First-principles data

SnSi$_3$CGe$_3$ (Cm, #8)
functional: MACE-MPA-0 (machine-learned potential)
remark: without LO-TO splitting
highest-frequency Γ mode without LO–TO splitting: 526 cm⁻¹

Mo$_2$C (Pbcn, #60), at 7.5 GPa
functional: DFT (LDA)
remark: without LO-TO splitting
highest-frequency Γ mode without LO–TO splitting: 745 cm⁻¹

Hf$_2$GeSiO$_8$ (Pm, #6), +1.5% shear strain between [001] and [010]
functional: DFT-PBEsol
nearest-neighbor distance averaged over all atoms: 1.897 Å
minimum first-shell distance around Ge: 1.885 Å
maximum first-shell bond length around germanium: 1.979 Å

ZrTiN$_2$Cl$_2$ (Pmm2, #25)
functional: PBE+D3(BJ)
Voigt–Reuss–Hill shear modulus: 32.54 GPa
Young's modulus (Voigt–Reuss–Hill average): 78.38 GPa
Poisson's ratio (Voigt–Reuss–Hill average): 0.204

ordered Zr$_{0.25}$Ti$_{0.75}$O$_2$ (P2/m, #10)
functional: DFT-PBE
E$_f$: -3.2 eV atom⁻¹

InCrO$_3$ (Pna2$_1$, #33), spins alternating (001) planes
functional: TPSS
remark: doubtful: it includes the strain energy of another functional's geometry
energy referenced to the state obtained from a ferromagnetic (FM) initial guess: -2.20 meV per Cr atom

B2 NiSi (Pm-3m)
functional: SevenNet-0 (machine-learned potential)
volume: 12 A^3/atom
measured: NiSi (Pnma): volume 12.15 Å³/atom (diffraction)

Hf$_2$ZrTiO$_8$ (I$\bar{4}$2m, #121), +3% biaxial strain in the (001) plane
functional: DFT-PBE
out-of-plane strain normal to (001): -1.699 %

NaI$_3$ (I4/mmm, #139)
functional: PBE+D3(BJ)
volume: 37 A^3/atom

NaLiNb$_2$O$_6$ (R3, #146)
functional: DFT (r2SCAN)
harmonic mean of the directional hole effective masses: 2.782 m₀

ordered Sn$_{0.5}$Ge$_{0.5}$O$_2$, ultrathin sheet, -0.8% uniaxial strain along a shortest lattice vector
functional: PET-MAD-S 1.6 (machine-learned potential)
strain energy per atom: 0.753 meV/atom
in-plane uniaxial stress (+ tensile, − compressive): -1.144 N/m

Fe$_9$NiPd$_2$ (P4/mmm, #123)
functional: EAM (force field)
remark: doubtful: it relaxed to a cell whose proportions differ from the given one's by over 8%
Voigt–Reuss–Hill shear modulus: 68.00 GPa
Young's modulus (Voigt–Reuss–Hill average): 180.5 GPa
second-order elastic constant C$_{11}$: 295.1 GPa
second-order elastic constant C$_{12}$: 79.49 GPa
second-order elastic constant C$_{13}$: 150.8 GPa
second-order elastic constant C$_{33}$: 212.1 GPa

Li$_2$AuSb (F$\bar{4}$3m, #216)
functional: DFT (r2SCAN)
density ρ: 7.882 g cm⁻³
nearest-neighbor distance averaged over all atoms: 2.834 Å
unit cell dimension a: 6.544 Å
⟨d$_{NN}$⟩ (Au site, 8-fold coordination): 2.834 Å
measured: a = 6.442 Å (Li2EX series)

Zr$_3$Si$_3$N$_8$ (P$\bar{6}$, #174), -1.6% biaxial strain in the (0001) plane
functional: DFT-PBE
volume: 14 A^3/atom

CdMgZn$_2$Se$_4$ (P$\bar{4}$2m, #111), +1.6% biaxial strain in the (110) plane
functional: DFT-PBE
remark: doubtful
average high-frequency dielectric constant: 6.755
orientationally averaged refractive index in the long-wavelength limit: 2.599

Ge5Sn7 (Pmm2)
functional: GFN1-xTB (tight binding)
remark: without LO-TO splitting
highest-frequency Γ mode without LO–TO splitting: 231 cm⁻¹

MgCdZnSe$_3$ (P3m1, #156)
functional: SevenNet-l3i5 (machine-learned potential)
bulk elastic modulus: 47 GPa

Al$_3$PAs$_2$ (C222, #21)
functional: PBE+D4
harmonic mean of the directional hole effective masses: 0.266 m₀

Nb6AsP5 (C2), +3% uniaxial strain along [100]
functional: CHGNet 0.3.0 (machine-learned potential)
volume: 16 A^3/atom

S (P3$_2$21, #154)
functional: DFT-PBE
second-order elastic constant C$_{33}$: 92.67 GPa
second-order elastic constant C$_{44}$: 0.80 GPa
Poisson's ratio (Voigt–Reuss–Hill average): 0.252
measured: S (amorphous, glassy): Poisson's ratio 0.379 (273 K)

bcc Cr
functional: DFT-PBEsol
volume: 11 A^3/atom
measured: volume 11.99 Å³/atom (diffraction)

CdAl2Se4 (Fd-3m)
functional: DFT-PBE
volume: 23 A^3/atom
measured: CdAl2Se4 (I-4): volume 25.20 Å³/atom (diffraction)

PbSiGe$_2$ (P3m1, #156), -2.4% uniaxial strain along [1-100]
functional: DFT-PBE
remark: doubtful: the k-mesh, or the interpolation on it, may be too coarse
electronic DOS in a window of about ±0.2 eV centered on the Fermi energy: 0.142 states/eV per atom

rock-salt SnTe (Fm-3m)
functional: DFT (LDA)
Voigt–Reuss–Hill shear modulus: 33.23 GPa
Young's modulus (Voigt–Reuss–Hill average): 82.06 GPa
second-order elastic constant C$_{11}$: 149.7 GPa
second-order elastic constant C$_{12}$: 2.47 GPa
second-order elastic constant C$_{44}$: 18.24 GPa
Poisson's ratio (Voigt–Reuss–Hill average): 0.235
measured: shear modulus 20.8 GPa (isotropic average of measured elastic constants), Young's modulus 51.2 GPa (ultrasonic pulse echo), C11 109.3 GPa (298 K), C12 7.5 GPa (298 K), C44 11.72 GPa (298 K), Poisson's ratio 0.267 (isotropic average of measured elastic constants)